Calculations on a 2D sheet of lead(II) sulfide (in the SnS lattice) with GLLB-SC yield a computed band gap E_g of 2.4 eV. With HSE06, we obtain for TiCrCN [#123] a computed band gap E_g of 0.0 eV. With PBEsol, we obtain for zinc tungstate [#13] (biaxial ε_∥ = +1%, (001) plane) a computed band gap E_g of 2.7 eV. With PBEsol, we obtain for wurtzite cadmium telluride (biaxial ε_∥ = -1%, (0001) plane) a computed band gap E_g of 0.7 eV. In the lab, CdTe (P63mc) shows a band gap of 1.47 eV (film, UV-Vis absorption). With GW (G₀W₀@PBE), we obtain for BiSbSeTe2 [#160] (P = 1.5 GPa) (remark: doubtful: the gap is so narrow that the bands may be crossed or inverted) a computed band gap E_g of 0.1 eV. With PBE0, we obtain for 2H-Si0.5Ge0.5 a computed band gap E_g of 1.6 eV. Experiment gives Si0.5Ge0.5 (alloy, amorphous) an optical gap of 1.43 eV (film, hydrogenated a-Si,Ge:H, about 50 at.% Ge, magnetron sputtered, Tauc plot). Calculations on Mg3SeTe2 [#156] with PBE+D3(BJ) yield a computed band gap E_g of 1.9 eV. With PBEsol, we obtain for wurtzite indium(III) phosphide (+1% [0001] uniaxial strain) a computed band gap E_g of 0.5 eV. In the lab, InP (P63mc) shows a band gap of 1.42 eV (nanostructure, 300 K, photoluminescence). Calculations on Pd3Li2SN8 [#166] with r2SCAN yield a computed band gap E_g of 0.0 eV. Calculations on a sheet of GaSe with LDA yield a computed band gap E_g of 2.2 eV. Calculations on ordered Ga0.5Al0.5N [#156] ([0001]–[1-100] shear strain: +4.5%) with GW (G₀W₀@PBEsol) yield a computed band gap E_g of 3.8 eV. Calculations on ScAlN2 [C2/m] (+1% biaxial strain in the (001) plane) with HSE06 yield a computed band gap E_g of 1.9 eV.